Computed values

compound  symmetry  case  method  remark  calculated Eg (direct) [eV]  lab value
baddeleyite-type HfO2  -  r²SCAN-relaxed geometry  G₀W₀@r2SCAN  -  6.33  smallest direct gap 5.61 eV (monoclinic, powder, 300 K, diffuse reflectance)
wurtz-kesterite Li2ZnSnSe4  -  r²SCAN-relaxed geometry  G₀W₀@r2SCAN  -  3.15  band gap 2.0 eV (powder, diffuse reflectance)
LaOBr  P4/nmm  -  LAK  -  4.51  optical gap 5.35 eV (powder, diffuse reflectance edge)
cubic Cs2NaFeCl6  -  using the Hubbard-U-corrected r2SCAN-rVV10 structure  CAM-B3LYP  -  6.10  band gap 2.48 eV (cubic ordered double perovskite, single crystal, 90 K, optical absorption)
monoclinic CsH2PO4  P21/m  -  LAK  -  5.87  -
NdGaO3  Pnma  -  r2SCANh  4f levels left out  5.66  smallest direct gap 6.29 eV (generalized ellipsometry)
PbVO2(SeO3)F  Pbca  -  HSE06+D3  -  4.09  -
Pb4V2O4(Se2O5)(SeO3)4  Fdd2  on the r2SCAN structure  r2SCANh  -  3.33  -
BaCuSF  P4/nmm  r²SCAN-relaxed geometry  HSE06  -  2.76  band gap 3.2 eV (P4/nmm, 298 K, bulk, undoped)
monoclinic Ga2O3  -  r²SCAN-relaxed geometry  CAM-B3LYP  -  7.38  smallest direct gap 4.9 eV (β, ARPES)
MgB4  Pnma  -  HSEsol  -  1.16  -
CuFeSe2  P-42m  -  r2SCAN0  -  2.47  -
half-Heusler HfCoSb  -  -  HSE06+D3  -  2.66  -
Na2ZnGe2Se6  I4/mcm  on the r2SCAN+rVV10 structure  r2SCANh  -  2.36  -
hydroxyl topaz (Al2SiO4(OH)2)  Pnma  -  revTPSS  -  5.47  -
Bi3O4Cl  C2/c  -  HSE06, corrected for spin-orbit coupling  -  3.44  -